Zn$_2$HfSnO$_6$ (space group #146), (0001) in-plane biaxial strain of +2% / HSE06@PBE / calculated direct band gap: 4.358 eV
Mn$_2$FeTe$_3$ (space group #155), (0001) in-plane biaxial strain of -0.75% / PBE / relative change in the (0001) interplanar spacing: 0.881 %
Pt3Ni3Sn2 (space group P-4m2) / vdW-DF-C09 (remark: doubtful) / density of electronic states g(E) within roughly 0.2 eV on either side of the Fermi level: 0.402 states/eV per atom
high quartz (silicon(IV) oxide), biaxially strained by -3.6% in the (11$\bar{2}$0) plane, cell otherwise fixed / PBE / electron effective mass: 0.70 m_e; vs experiment: SiO2 (amorphous): electron mass 0.5 m_e (film, tunnelling effective mass, thermally grown thin oxide, Fowler-Nordheim tunnelling)
CdHgSeTe (space group #156), biaxially strained by -3% in the (0001) plane, cell otherwise fixed / TPSS / strain energy per atom: 17.50 meV atom⁻¹ / average in-plane stress (tensile positive): -2.975 GPa
TiMo7 (space group C2/m), -1% uniaxial strain along [001] / LDA (remark: doubtful) / strain energy per atom: 1.312 meV atom⁻¹
Sn$_2$Ge$_2$Se$_3$Te (space group #6), under +1.12% shear between [010] and [001] / HSE06@PBE / calculated E$_{gap}$: 1.0 eV
Ag3Sb (space group Pmm2), -1.6% uniaxial strain along [100] / SevenNet-l3i5 (machine-learned potential) (remark: doubtful: it relaxed to a cell whose proportions differ from the given one's by over 8%) / strain energy per atom: 0.206 meV atom⁻¹ / axial stress under uniaxial loading (tensile positive): -0.209 GPa
TiO2 (space group P6222) / TPSS (remark: doubtful) / harmonic mean of the directional hole effective masses: 1.738 m_e; vs experiment: TiO2 (anatase, I41/amd): hole mass 0.8 m_e (298 K)
BaPbTi2S6 (space group P4/mmm) / PW91 (remark: doubtful: it includes the strain energy of another functional's geometry) / enthalpy of formation: -1.3 eV per atom
Nb$_7$MoN$_8$ (space group #25), (010) in-plane biaxial strain of +2.4% / r²SCAN / distance from nitrogen to the furthest atom in its first coordination sphere: 2.248 angstrom / relative change in the (010) interplanar spacing: -1.254 %
Hf$_2$ZrMoN$_4$ (space group #99), at 6 GPa / r²SCAN / mean atomic volume: 11 Å³/atom
Si$_3$P$_4$ (space group #176), at 4 GPa / HSE06+D3(BJ) / calculated E$_{gap}$: 0.6 eV
CuCo$_7$ (space group #123), (001) in-plane biaxial strain of -1.5% / r²SCAN / total magnetic moment per atom: 1.6 Bohr magnetons per atom
rocksalt zirconium(III) nitride (space group #225) / PBE / mean atomic volume: 12 Å³/atom; vs experiment: volume 11.99 Å³/atom (diffraction)
BeTeO$_4$ (space group #82) / PBEsol / isotropic shear modulus μ (Hill approximation): 17.15 GPa / Hill Young's modulus E$_H$: 40.72 GPa / single-crystal elastic constant C11: 54.11 GPa / single-crystal elastic constant C12: -9.46 GPa / single-crystal elastic constant C13: 17.02 GPa
InB$_5$N$_4$P$_2$ (space group #156) / LDA / mean atomic volume: 11 Å³/atom
ReSTe (space group #6) / rev-vdW-DF2 / ρ: 8.902 g/cm³ / ⟨d$_{NN}$⟩: 2.496 angstrom / cell length a: 6.079 angstrom / lattice constant b: 3.197 angstrom / lattice parameter c: 13.28 angstrom / β angle of the conventional unit cell: 90.08 degrees
SrS$_2$ (strontium disulfide) (space group #140) / PBEsol / B$_0$: 54 GPa
CuBr (copper monobromide), atomically thin sheet, lattice fixed to that of CuI / LDA / electron affinity: 3.4 eV
Sn$_4$S$_2$SeTe (space group #6), (001) in-plane biaxial strain of -1% / HSE06@PBE / calculated E$_{gap}$: 0.6 eV
HgTe (space group P3221) / PET-OMAD-S+D3(BJ) (machine-learned potential) / mean atomic volume: 28 Å³/atom; vs experiment: HgTe (F-43m): volume 33.50 Å³/atom (diffraction)
ScCuOTe (space group #25), (001) in-plane biaxial strain of +3% / PBE / strain energy per atom: 18.76 meV atom⁻¹ / average in-plane stress (tensile positive): 5.121 GPa
β-stannous selenide (space group #63), (010) in-plane biaxial strain of +1.5% / rev-vdW-DF2 / mean atomic volume: 28 Å³/atom; vs experiment: unstrained SnSe (Fm-3m): volume 27.27 Å³/atom (diffraction)
C15 HfCo2 (space group Fd-3m), +1% uniaxial strain along [001] / PET-OMat-S (machine-learned potential) / mean atomic volume: 14 Å³/atom; vs experiment: unstrained HfCo2 (Fd-3m): volume 13.68 Å³/atom (diffraction)
LuSi2TaO8 (space group I-4m2) / LDA / static ε$_r$: 12
RuNiGeSi (space group #11) / PET-OMat-S (machine-learned potential) / B$_0$: 163 GPa
AlN (space group F-43m) / PET-MAD-S 1.6+D3(BJ) (machine-learned potential) (remark: without LO-TO splitting) / highest optical phonon frequency at Γ: 669 cm^-1; vs experiment: AlN (F-43m): highest zone-centre phonon 646 cm⁻¹ (film, infrared spectroscopic ellipsometry)
MnFe$_2$ (space group #69), biaxially strained by +1.6% in the (010) plane, cell otherwise fixed / PBE / total magnetic moment per atom: 1.7 Bohr magnetons per atom
BaSb$_2$ (space group #205) / PBEsol / density of electronic states g(E) within roughly 0.4 eV on either side of the Fermi level: 1.229 states/eV per atom / structural energy difference relative to the P21/m form: 557.7 meV atom⁻¹
CeSb (cerium monoantimonide) (space group #225), (001) in-plane biaxial strain of +2% / SevenNet-0 (machine-learned potential) / mean atomic volume: 33 Å³/atom
ZrPdSn (space group F-43m), -1.5% biaxial strain in the (111) plane / PBE / cell length a: 6.353 angstrom / ρ: 8.201 g/cm³ / ⟨d$_{NN}$⟩: 2.739 angstrom / minimum distance from Sn to its nearest neighbors: 2.742 angstrom / distance from tin to the furthest atom in its first coordination sphere: 2.778 angstrom / relative change in the (111) interplanar spacing: 1.173 %; vs experiment: unstrained ZrPdSn (AgAsMg type, F-43m): a = 6.321 Å (powder), density 8.32 g/cm³ (powder, X-ray density)